* C2CrMo [P-3m1], (10-10)-oriented surface, 9.7 Å thick film: rev-vdW-DF2 (remark: doubtful) electronic DOS in a window of about ±0.2 eV centered on the Fermi energy 0.546 states/eV per atom
* zirconium orthogermanate, film, in (001) orientation,, thickness t ≈ 10 Å: DFT (PBEsol) lattice parameter a 4.872 Å, cell length b 4.872 Å, avg. NN distance rNN 1.836 Å, out-of-plane distance between the outermost atoms 9.681 Å
* AgCoIn4Ni5Pd [Pmm2]: DFT-LDA (remark: doubtful: it includes the strain energy of another functional's geometry) formation energy referenced to the Pmm2 phases of PdNi6AgIn4 and PdCo6AgIn4 4.040 meV per atom
* C2HfSi [R3m], phosphorus substituting for carbon (next to 1 Hf and 3 Si), 1 of 14 replaced: DFT (PBE) (remark: doubtful: it includes the strain energy of another functional's geometry) substitution energy E_sub -0.93 eV
* MnS2Zn [P3m1], iron substituting for manganese, 1 of 9 replaced: DFT (PBEsol) (remark: not the ground state) substitution energy E_sub 0.72 eV
* ScIn2AlN4, (010) film, about 8 Å thick (on the ordered crystal's own axes): HSEsol electron affinity (EA) 3.38 eV
* PdPtS2Se2 [P-1]: DFT (PBE) (remark: doubtful: it includes the strain energy of another functional's geometry) formation energy referenced to the P21/c phases of PdSeS and PtSeS -2.521 meV per atom
* V2Zr [I4_1/amd], at a (001) biaxial strain of -1.2%: DFT-LDA electronic DOS in a window of about ±0.4 eV centered on the Fermi energy 1.729 states/eV per atom
* Sn3SSe5 [R3]: PBE+D3(BJ) computed minimum vertical band gap 0.792 eV [experimental value: Sn3SSe5 (alloy, P-3m1): optical gap 1.41 eV (300 K, piezoreflectance)]
* S3SeSnTi [P3m1], bismuth substituting for tin, 1 of 4 replaced: PBE+D3(BJ) (remark: doubtful: the moment doesn't fit the electron count, so bands are partly filled on this k-mesh) total spin magnetic moment of the cell 0.555 μ_B, maximum spin magnetic moment on a single atom 0.058 μ_B
* As2CaMg2 [P-3m1], neutral calcium on the magnesium site, supercell of 30 atoms: PBE0@PBE computed max. energy gap near EF 2.678 eV, computed HOMO-LUMO energy gap ΔEHL 2.678 eV
* CWZr [P3m1], (11-20)-oriented surface, 4.7 Å thick film: DFT (PBE) (remark: doubtful: it includes the strain energy of another functional's geometry) surface formation energy 2.54 J/m2
* InN4Sc2Y [P4mm], hafnium substituting for scandium (site 1 of 2), 1 of 8 replaced: DFT (PBEsol) (remark: doubtful) total spin magnetic moment of the cell 0.332 μ_B, maximum spin magnetic moment on a single atom 0.037 μ_B
* AlInS3 [R3c], phosphorus substituting for sulfur, 1 of 18 replaced: DFT (PBE) (remark: doubtful: the moment doesn't fit the electron count, so bands are partly filled on this k-mesh) total spin magnetic moment of the cell 0.875 μ_B, maximum spin magnetic moment on a single atom 0.194 μ_B
* Al2NP [P3m1]: DFT (PBEsol) (remark: doubtful) Hill shear modulus 54.38 GPa, Hill Young's modulus EH 141.3 GPa, elastic stiffness constant C11 183.4 GPa, elastic stiffness constant C12 82.49 GPa, elastic stiffness constant C13 70.21 GPa, elastic stiffness constant C33 247.1 GPa
* C4GeSi3 [P3m1], neutral germanium-site vacancy, supercell of 32 atoms: PBE+D3 (remark: doubtful: the moment doesn't fit the electron count, so bands are partly filled on this k-mesh) total spin magnetic moment of the cell 0.582 μ_B, maximum spin magnetic moment on a single atom 0.408 μ_B